DFT results

Task: estimate the G0W0 with spin-orbit coupling result for Tl2SiO5 (C2/c, No. 15).
Answer: theoretical band gap Eg 1.73 eV

Task: estimate the HSE result for BeGaBr3 (P21/c, No. 14).
Answer: theoretical band gap Eg 4.09 eV

Task: estimate the HSE result for Sc3InS6 (R3, No. 146).
Answer: theoretical band gap Eg 2.40 eV

Q: What does HSE give for SrIrO4 (Pnma)?
A: The theoretical band gap Eg is 1.39 eV.

Q: What does HSE give for anatase-type ZrO2 (I41/amd, No. 141)?
A: The theoretical band gap Eg is 5.55 eV.
Experiment gives ZrO2 (phase not stated) a band gap of 5.8 eV.

Task: estimate the HSE result for Na4In3GaGe4Se16 (P-4, No. 81).
Answer: theoretical band gap Eg 2.79 eV

Task: estimate the HSE result for Zn3WO6 (P-421m, No. 113).
Answer: theoretical band gap Eg 3.59 eV

Q: What does r²SCAN give for Ti3Au2C2 (P63mc, No. 186)?
A: The theoretical band gap Eg is 0.00 eV.

Q: What does r²SCAN give for Co8ZnAl7 (Pm-3m, No. 221)?
A: The theoretical band gap Eg is 0.00 eV.

Q: What does HSE give for Bi4Cu2O4Te3 (I4/mmm, No. 139)?
A: The theoretical band gap Eg is 0.16 eV.

Task: estimate the r2SCAN+rVV10 result for HfTa2O3(PO4)2F2 (P21, No. 4).
Answer: theoretical band gap Eg 3.41 eV

Task: estimate the r²SCAN result for NiPd3Hg2Al3 (Amm2, No. 38).
Answer: theoretical band gap Eg 0.00 eV

Q: What does HSE give for Al20AsN19 (Pm)?
A: The theoretical band gap Eg is 0.79 eV.

Q: What does r2SCAN+rVV10 give for AgVMoS4 (Pmma, No. 51)?
A: The theoretical band gap Eg is 0.60 eV.

Task: estimate the r2SCAN+rVV10 result for Sc3S4 (R-3m, No. 166).
Answer: theoretical band gap Eg 0.00 eV

Task: estimate the r²SCAN result for MgFeO2 (I41/amd, No. 141).
Answer: theoretical band gap Eg 0.49 eV

Q: What does HSE give for KZnF3 (P63/mmc, No. 194)?
A: The theoretical band gap Eg is 6.71 eV.

Task: estimate the r²SCAN result for Gd12Ga6Al10Hf3O48 (R-3, No. 148).
Answer: theoretical band gap Eg 4.03 eV

Task: estimate the HSE result for Zn3N2 (R-3m, No. 166).
Answer: theoretical band gap Eg 0.85 eV
Experimentally, Zn3N2 (Ia-3) has a band gap of 0.99 eV (film, optical gaps extrapolated to remove the Moss-Burstein shift).

Q: What does HSE give for Rb3TaTe4 (Pnma, No. 62)?
A: The theoretical band gap Eg is 2.20 eV.

Task: estimate the r²SCAN result for Ag2ZrO3 (C2/m, No. 12).
Answer: theoretical band gap Eg 1.77 eV

Task: estimate the HSE result for Ba2ZnWO6 (R-3m, No. 166).
Answer: theoretical band gap Eg 4.52 eV

Task: estimate the r²SCAN result for Os15Cu (P-6m2, No. 187) (without spin polarization).
Answer: theoretical band gap Eg 0.00 eV

Task: estimate the HSE result for CuCr2N3 (R-3m, No. 166).
Answer: theoretical band gap Eg 0.00 eV